According to rigid-ion Morse (force field), BaCu$_{2}$O$_{2}$ [I4$_{1}$/amd, No. 141] (+1.5% biaxial strain parallel to (110)) (remark: doubtful: it relaxed to a cell whose proportions differ from the given one's by over 8%) has an average volume per atom of 16.2 Å3/atom. Experiment gives unstrained BaCu2O2 (I41/amd) a volume of 16.48 Å³/atom (diffraction).

At the DFT (r2SCAN) level, HfScIr2 [P42/mmc] (+2.4% uniaxial strain along [100]) shows a lattice parameter c of 6.617 Å, a D$_{calc}$ of 14.79 g/cm3, an average nearest-neighbor distance ⟨d$_{NN}$⟩ of 2.804 Å, a shortest Hf–neighbor distance in the first coordination shell of 2.797 Å, a maximum first-shell bond length around hafnium of 2.812 Å and an avg. transverse strain ε$_{T}$ of -1.282 %.

At the r²SCAN+D3(BJ) level, LiAuH$_{2}$ [R$\bar{3}$m, No. 166] shows a hole eff. mass (directional harmonic avg.) of 0.146 m₀.

At the DFT (PBEsol) level, rock salt tin monotelluride (-2.4% [001] uniaxial strain) shows a strain energy of 8.235 meV per atom and a uniaxial tensile stress (negative in compression) of -3.706 GPa.

According to PET-OMat-S (machine-learned potential), Ti$_{3}$NbCu$_{2}$ [P4/mmm, No. 123] has an average volume per atom of 15.6 Å3/atom.

At the PET-OMAD-S (machine-learned potential) level, Hf$_{4}$SiC$_{3}$ [P6$_{3}$/mmc, No. 194] shows a lowest optical phonon frequency at Γ (imaginary shown as negative) of 42.23 cm-1.

At the r²SCAN+D3(BJ) level, carbon diselenide (CSe$_{2}$) [P4$_{2}$/mnm, No. 136] (remark: doubtful) shows an electron effective mass m* of 1.07 m₀.

At the DFT (r2SCAN) level, Cu$_{2}$CrGaO$_{4}$ [P$\bar{3}$m1, No. 164] (parallel spins) shows an average volume per atom of 11.0 Å3/atom.

At the evGW0@r²SCAN level, ordered In$_{0.5}$Al$_{0.5}$Sb [P3m1, No. 156] shows a calculated smallest direct gap of 1.286 eV.

According to DFT (PBEsol), CrCo$_{2}$ [Cmcm, No. 63] (-1% biaxial strain parallel to (001)) has a DOS within ~0.2 eV of E$_{F}$ of 1.105 states/eV per atom, a strain energy of 3.959 meV per atom and an avg. in-plane stress (+ = tension) of -6.464 GPa.

According to DFT (PBEsol), YRh$_{2}$P$_{2}$ [P4/nmm, No. 129] (ε = +2% along [001], all other strain components zero) has a DOS within ~0.2 eV of E$_{F}$ of 0.488 states/eV per atom, a strain energy of 4.737 meV per atom and a uniaxial tensile stress (negative in compression) of 5.085 GPa.

At the DFT (PBEsol) level, Ag$_{3}$BiO$_{4}$ [P1, No. 1] shows a DOS within ~0.4 eV of E$_{F}$ of 0.496 states/eV per atom and an E − E(I$\bar{4}$2m ordering) of -86.38 meV per atom.

At the GAM level, KYbBr3 [Pm-3m] (+1.5% biaxial strain in the (111) plane, other dimensions held) shows an electron effective mass m* of 0.36 m₀.

At the HSE12s level, BaCa2NP [P4/mmm] (at 3 GPa) shows a calculated smallest direct gap of 0.472 eV.

According to DFT (r2SCAN), full-Heusler TiRu$_{2}$Si (+0.5% [110] uniaxial strain) has an average volume per atom of 13.3 Å3/atom.

At the DFT (PBEsol) level, D019 Fe$_{3}$Ga (+2% [0001] uniaxial strain) shows a net magnetic moment μ of 1.62 Bohr magnetons per atom.